Ga2Cu2ScY (P-3m1) by r2SCAN => mean atomic volume 18 Å³/atom
HgMn3Te4 (R3m) by PBEsol (remark: not the ground state) => mean atomic volume 31 Å³/atom
face-centered cubic iridium, +0.8% isotropic strain within the (111) plane by LDA => mean atomic volume 14 Å³/atom; vs observed: unstrained Ir (Fm-3m): volume 14.15 Å³/atom (diffraction)
SnZrCl6 (R-3) by PET-MAD-S 1.6 (machine-learned potential) => mean atomic volume 28 Å³/atom